C10H6O2N2F6 (P-1): calculated and measured properties

Volume. Calculations give 9.823 Å³/atom with r2SCAN+D3(BJ), 9.876 Å³/atom with rVV10, 9.56 Å³/atom with r2SCAN+rVV10, 9.841 Å³/atom with r2SCAN+D4, 10.12 Å³/atom with SevenNet-0+D3(BJ) (machine-learned potential) and 10.4 Å³/atom with HSE06+D3(BJ). Measurements give 10.64 Å³/atom (294 K, diffraction).